{"compound": "cobalt ruthenium silicide Co2RuSi", "space_group": "Fm-3m", "method": "PBE+D2", "remark": "doubtful: it includes the strain energy of another functional's geometry", "formation energy [eV/atom]": 0.00}
{"compound": "ZrHf2SiO8", "space_group": "I-4m2", "method": "DFT (r2SCAN)", "volume [Å³/atom]": 12.0}
{"compound": "brownmillerite In2Sr2O5", "system": "-0.8% [100] uniaxial strain", "method": "MACE-MPA-0 (machine-learned potential)", "energy relative to the unstrained cell [meV/atom]": 0.288, "uniaxial stress, positive in tension [GPa]": -0.708}
{"compound": "tungsten diselenide", "space_group": "R3m", "system": "constrained to the WS2 lattice", "method": "RPBE", "calculated band gap [eV]": 0.69, "measured": "unstrained WSe2 (P63/mmc): band gap = 1.2 eV (indirect)"}
{"compound": "tantalum niobium carbide TaNbC2", "space_group": "Cm", "method": "DFT (PBE)", "mean distance from the C site to its 6 nearest neighbours [Å]": 2.241}
{"compound": "ScB4N5", "space_group": "R3m", "method": "DFT (PBE)", "hole mass (harmonic mean over directions) [m_e]": 0.743}
{"compound": "Cd4SeTe3", "space_group": "R3m", "method": "PET-OMAD-S (machine-learned potential)", "formation energy [eV/atom]": -0.41}
{"compound": "yttrium scandium nitride YSc2N3", "space_group": "Cmcm", "method": "DFT (PBE)", "shear modulus (Hill average) [GPa]": 134.8, "Young's modulus (Hill average) [GPa]": 323.4, "Poisson's ratio (Hill average)": 0.199, "longitudinal speed of sound in a polycrystal [km/s]": 8.619, "transverse speed of sound in a polycrystal [km/s]": 5.282, "elastic Debye temperature [K]": 745.1}
{"compound": "scandium manganese carbide ScMnC2", "space_group": "R-3m", "method": "SevenNet-0 (machine-learned potential)", "remark": "doubtful: it relaxed to a cell whose proportions differ from the given one's by over 8%", "elastic constant C44 [GPa]": 102.8, "Poisson's ratio (Hill average)": 0.336, "longitudinal speed of sound in a polycrystal [km/s]": 7.682, "transverse speed of sound in a polycrystal [km/s]": 3.823, "elastic Debye temperature [K]": 597.0}
{"compound": "chromium platinum oxide CrPtO2", "space_group": "C2/m", "system": "+2% isotropic strain within the (010) plane", "method": "DFT (PBEsol)", "calculated band gap [eV]": 0.00}
{"compound": "Na4Mn4PAs3", "space_group": "Pmm2", "system": "no spin", "method": "DFT (PBEsol)", "lattice constant a [Å]": 3.752, "lattice constant b [Å]": 7.488, "lattice constant c [Å]": 7.194, "density [g/cm³]": 4.662, "mean distance to the nearest neighbour [Å]": 2.495}
{"compound": "Bi2YO4Cl", "space_group": "P4/mmm", "method": "PBE+U", "volume [Å³/atom]": 17.2, "measured": "volume = 16.46 Å³/atom (diffraction)"}
{"compound": "TaWMo2C4", "space_group": "P-6m2", "system": "-1.5% uniaxial strain along [1-100]", "method": "AM05", "density of states within about 0.2 eV of the Fermi level [states/eV per atom]": 0.298}
{"compound": "CoTi", "space_group": "P-3m1", "system": "on the lattice of CoAl", "method": "DFT (PBEsol)", "net magnetic moment [μB/atom]": 0.67}
{"compound": "B2 RuTi", "system": "under an applied pressure of 3 GPa", "method": "DFT (PBEsol)", "density of states within about 0.2 eV of the Fermi level [states/eV per atom]": 0.253, "mean Fermi velocity [10⁵ m/s]": 7.461, "melting point [K]": 2608, "measured": "RuTi (CsCl, Pm-3m) at ambient pressure: melting point = 2130 °C (congruent)"}
{"compound": "Ga4NP2As", "space_group": "R3m", "method": "MACE-MPA-0 (machine-learned potential)", "formation energy [eV/atom]": -0.25}
{"compound": "scandium chloride", "space_group": "P6_3/m", "method": "WC", "remark": "doubtful: it includes the strain energy of another functional's geometry", "formation energy [eV/atom]": -2.13, "measured": "ScCl3 (R-3): formation enthalpy = -225.44 kcal/mol (298 K, solution calorimetry)"}
{"compound": "PtPdSi2", "space_group": "Pmn21", "method": "DFT (LDA)", "density of states within about 0.2 eV of the Fermi level [states/eV per atom]": 0.227}
{"compound": "Ge5Si6C5", "space_group": "Cm", "system": "at 12 GPa", "method": "MACE-MPA-0 (machine-learned potential)", "remark": "doubtful: it relaxed to a cell whose proportions differ from the given one's by over 8%", "volume [Å³/atom]": 13.2}
{"compound": "indium monotelluride", "space_group": "Pnnm", "method": "TPSS", "remark": "doubtful: the gap is so narrow that the bands may be crossed or inverted", "calculated smallest direct gap [eV]": 0.970, "measured": "InTe (I4/mcm): band gap = 0.22 eV (polycrystal, optical absorption)"}
{"compound": "mercury phosphide HgP2", "space_group": "P4_32_12", "method": "HSE06@PBE", "calculated band gap [eV]": 1.95}
{"compound": "indium gallium telluride InGa3Te4", "space_group": "P3m1", "system": "+1.5% [1-100] uniaxial strain", "method": "TASK", "calculated smallest direct gap [eV]": 1.066}
{"compound": "intermetallic ZrTaMn", "space_group": "Imma", "method": "r2SCAN+rVV10", "density of states within about 0.2 eV of the Fermi level [states/eV per atom]": 0.710}
{"compound": "L12 Pt3Ti", "system": "(001) plane strained biaxially by +2.4%, remaining dimensions unchanged", "method": "DFT (PBEsol)", "remark": "without LO-TO splitting", "highest zone-center phonon frequency [cm-1]": 158}
{"compound": "ZrTiCo2P2", "space_group": "P-4m2", "method": "DFT (PBEsol)", "remark": "doubtful", "mean electron effective mass [m_e]": 1.90}
{"compound": "arsenic triselenide", "system": "sheet, both in-plane lattice constants changed by +1.6%", "method": "PBE+D3", "calculated smallest direct gap [eV]": 1.892}
{"compound": "Li2HfWO6", "space_group": "P4/m", "method": "HSE06@PBE", "calculated smallest direct gap [eV]": 4.062}
{"compound": "Al4In2NP5", "space_group": "Cm", "system": "+1.5% [100] uniaxial strain", "method": "PET-OMat-S (machine-learned potential)", "volume [Å³/atom]": 20.8}
{"compound": "wurtzite copper(I) iodide", "method": "DFT (r2SCAN)", "volume [Å³/atom]": 27.7, "measured": "volume = 28.51 Å³/atom (diffraction)"}
{"compound": "CdHgZn3Te5", "space_group": "Cm", "method": "PET-OMat-S (machine-learned potential)", "bulk modulus [GPa]": 39}
{"compound": "tungsten molybdenum silicide W2MoSi6", "space_group": "C222", "method": "PET-OMAD-S (machine-learned potential)", "volume [Å³/atom]": 13.3}
{"compound": "silver indium molybdate", "space_group": "I-4", "system": "under an applied pressure of 5 GPa", "method": "DFT (PBE)", "volume [Å³/atom]": 12.1}